Q: What does HSE06@PBE give for a 2D form of MoSe<sub>2</sub> (molybdenum(IV) selenide)?
A: The E<sub>vac</sub> − E<sub>VBM</sub> is 5.39 eV.

Q: What does LDA give for ScGa5N6 in P3m1?
A: The directional harmonic mean hole mass ⟨1/m<sub>h</sub>*⟩⁻¹ is 0.596 m_0.

Task: estimate the r²SCAN result for YLuAl2O6 in P-3m1 (biaxially strained by -2% in the (10-10) plane).
Answer: electron effective mass 0.40 m_0

Q: What does PBE give for tetragonal MnCuCd<sub>2</sub> in #123 (-2.4% biaxial strain parallel to (001)) (remark: doubtful)?
A: The elastic strain energy is 1.316 meV/atom.

Q: What does PBE give for hexagonal LaAgAu in #187?
A: The ΔH<sub>f</sub> is -0.59 eV per atom.

Task: estimate the LAK result for BaSi in Cmcm.
Answer: density of states within about 0.2 eV of the Fermi energy 0.211 states/eV per atom and average Fermi velocity 3.026 10⁵ m/s

Task: estimate the PBE result for orthorhombic Ge<sub>3</sub>Si<sub>3</sub>N<sub>8</sub> in #44 (uniaxial strain ε = +0.75% along [100]).
Answer: calculated smallest valence-to-conduction band gap at the same k-point 2.064 eV

Task: estimate the PBE result for natrite (disodium carbonate) (-1.2% biaxial strain parallel to (001)).
Answer: atomic volume 11.8 Å^3/atom
As measured, unstrained Na2CO3 (C2/m) has a volume of 11.56 Å³/atom (295 K, diffraction).

Q: What does HSE06 give for rock-salt GeSe in Fm-3m?
A: The calculated smallest valence-to-conduction band gap at the same k-point is 0.197 eV.
When GeSe (Pnma) is measured, the smallest direct gap is 1.15 eV (single crystal, room-temperature absorption).

Task: estimate the PBE result for monoclinic SnGeSi in #8 (+1.6% biaxial strain parallel to (001)).
Answer: longest center-to-vertex distance in the Si coordination polyhedron 2.639 Å and relative change in the (001) interplanar spacing -0.982 %

Task: estimate the PBE+D3(BJ) result for BeSO4 in I-4 (-2% uniaxial strain along [110]).
Answer: elastic strain energy 1.008 meV/atom and σ (uniaxial, tension positive) -1.109 GPa

Task: estimate the optB88-vdW result for trigonal Ga<sub>2</sub>SeS in #156 (-3% biaxial strain parallel to (0001)).
Answer: electron effective mass 0.43 m_0

Task: estimate the CHGNet 0.3.0 (machine-learned potential) result for hexagonal NaHg<sub>2</sub> in #191.
Answer: atomic volume 26.5 Å^3/atom
In experiments on it, the volume is 23.58 Å³/atom (diffraction).

Q: What does PBE give for orthorhombic Pt<sub>2</sub>GeSi in #26?
A: The atomic volume is 16.3 Å^3/atom.

Q: What does LDA give for orthorhombic CoNi<sub>2</sub>Si<sub>6</sub> in #71 (-0.5% biaxial strain parallel to (001))?
A: The density of states within about 0.2 eV of the Fermi energy is 0.139 states/eV per atom, the elastic strain energy is 0.732 meV/atom and the average in-plane normal stress (+ tensile, − compressive) is -1.746 GPa.

Task: estimate the PBEsol result for trigonal ZnSiSb<sub>2</sub> in #156.
Answer: lowest ω<sub>opt</sub>(Γ) (< 0 if imaginary) 37.26 cm^-1